| Compound | Symmetry | System | Theory | Atomic volume [Å³/atom] | experiment |
|---|---|---|---|---|---|
| SiSTe | R-3m | biaxial ε<sub>∥</sub> = +0.75%, (0001) plane | HSE06+D3(BJ) | 21 | - |
| SrMgSi | F-43m | - | DFT (r2SCAN) | 29 | - |
| Ba<sub>3</sub>P<sub>2</sub>Se<sub>8</sub> | R-3m | - | DFT-PBEsol | 28 | - |
| D019 MoIr<sub>3</sub> | - | - | r2SCAN-L | 15 | volume 14.29 Å³/atom (diffraction) |
| CaZrTi<sub>2</sub>O<sub>7</sub> | C2 | - | DFT-PBEsol | 14 | - |
| BeZnSe2 | R-3m | - | HISS | 17 | - |
| LaAg<sub>2</sub>Si<sub>2</sub> | I4/mmm | - | PET-OMat-S (machine-learned potential) | 20 | volume 19.63 Å³/atom (diffraction) |
| TaRuAs | F-43m | - | DFT-PBEsol | 17 | - |